With rVV10, we obtain for CsIO₃ (R3m) a formation energy per atom of -1.11 eV atom⁻¹. Experimentally, CsIO3 (phase not stated) has a formation enthalpy of -526.3 kJ/mol (298 K).
With LAK, we obtain for ferroelectric LiNbO₃ (R3c) an average volume per atom of 10.8 A^3/atom. In the lab, it shows a volume of 10.62 Å³/atom (diffraction).
Calculations on orthorhombic LaFeO₃ with PBE+D3 yield a Fe spin moment of 3.54 μ_B. In experiments on it, the ordered moment is 3.77 μB (powder, for Fe, time-of-flight neutron diffraction).
With RPA, we obtain for anglesite (PbSO4) (Pnma) (on the r2SCAN structure) an energy of cohesion of 4.16 eV atom⁻¹. Experiment gives PbSO4 (Pnma) a cohesive energy of 2390.4 kJ/mol (298.15 K, atomisation enthalpy at 298 K).
Calculations on thenardite-type Ag₂SO₄ with revTPSS yield an average volume per atom of 13.8 A^3/atom. Experiment gives Ag2SO4 (Fddd) a volume of 13.40 Å³/atom (diffraction).
Calculations on CsBa₂SnS₄Cl (P2₁/c) with HSE06 hybrid DFT yield an average volume per atom of 31.6 A^3/atom. In experiments on it, the volume is 30.44 Å³/atom (153 K, diffraction).
Calculations on orthorhombic BaI₂ with optB86b-vdW yield an average volume per atom of 41.2 A^3/atom. Measurements on BaI2 (Pnma) find a volume of 42.18 Å³/atom (diffraction).
With revPBE+D3, we obtain for Magnéli phase V5O9 (P-1) a formation energy per atom of -2.20 eV atom⁻¹. Measurements on it find a formation enthalpy of -3393 kJ/mol (powder, 298.15 K, combustion calorimetry).